Calculated properties

compound  space group  system  functional  remark  result  measured
LiFeAs  P4/nmm  (100) slab, 3.8 Å thick  PBE  -  mean nearest-neighbor separation 2.436 angstrom; vertical distance between the film's topmost and bottommost nuclei 2.209 angstrom; minimum distance between any two atoms 2.363 angstrom  -
Mg2CdZnO4  Cm  V(O)^0 (site 2 of 8), 32-atom supercell, referenced to the pure elements  r2SCAN  -  E_form 4.46 eV  -
Cd5ZnSe6  R3  Bi(Cd) (site 2 of 3), 1 in every 10 substituted  PBEsol  doubtful  unit-cell parameter c 20.88 angstrom  -
Ge3Si3N8  C2  Ga(Ge) (site 1 of 2), 1 in every 6 substituted  SCAN  doubtful: it includes the strain energy of another functional's geometry  substitutional energy 0.80 eV  -
SnS  Pnma  (010) slab, 8.0 Å thick  PBEsol  -  mean nearest-neighbor separation 2.555 angstrom; vertical distance between the film's topmost and bottommost nuclei 5.908 angstrom; minimum distance between any two atoms 2.510 angstrom  -
Sr2N  R-3m  (11-20) slab, 7.6 Å thick  LDA  -  ionization potential 2.32 eV  -
BaPbZr2O6  Pmm2  V(O)^0 (6-fold site), periodic cell with 30 atoms  PBEsol  -  average outward displacement of the defect's nearest neighbors 0.114 angstrom; maximum atomic displacement in the host lattice 0.492 angstrom  -
ε-Lu2S3  -  (0001) slab, 9.0 Å thick  PBE  doubtful: it includes the strain energy of another functional's geometry  γ_surf 0.17 J m-2  -
Ga2InP2As  Cm  Ga(In)^0, periodic cell with 30 atoms  PBEsol  -  average outward displacement of the defect's nearest neighbors -0.135 angstrom; maximum atomic displacement in the host lattice 0.139 angstrom  -
WMoS2Se2  P-6m2  Fe substituting for Mo, 1 in 4  LDA+U  doubtful: the moment doesn't fit the electron count, so bands are partly filled on this k-mesh  computed largest energy gap near the Fermi level 0.235 eV; computed ε(lowest unoccupied) − ε(highest occupied) 0.000 eV  WMoS2Se2 (alloy, P63/mmc): optical gap = 1.74 eV (nanostructure, UV-Vis absorbance)
K2TaNbO6  Fm-3m  V(K)^0, periodic cell with 40 atoms  B3LYP  -  computed largest energy gap near the Fermi level 3.055 eV; computed ε(lowest unoccupied) − ε(highest occupied) 0.000 eV; largest atomic spin magnetic moment 0.050 μB  undoped KTa0.5Nb0.5O3 (alloy): band gap = 3.6 eV
Li4Ag2InBi  R3m  (11-20) surface, 11.6 Å film  PBEsol  -  mean nearest-neighbor separation 2.730 angstrom; vertical distance between the film's topmost and bottommost nuclei 9.971 angstrom; minimum distance between any two atoms 2.662 angstrom  -
wurtzite CuCl  -  (11-20) slab, 7.4 Å thick  PBE  -  ionization potential 5.29 eV  -
MgZnO2  R3m  (11-20) surface, 4.9 Å film  WC  -  ionization potential 5.55 eV  -
MnCoNi2  Pmmm  (110) surface, 5.9 Å film  LDA  not the ground state; doubtful  density of electronic states g(E) within roughly 0.2 eV on either side of the Fermi level 1.445 states/eV per atom; spin polarisation of the electronic states near the Fermi level -12.47 %; largest atomic spin magnetic moment 3.076 μB  -
InGaNAs  -  thin film exposing the (11-20) face, about 7 Å thick, orientation given in the ordered crystal's axes, with antimony in place of the outermost arsenic  PBE  -  computed minimum direct band gap 0.433 eV  -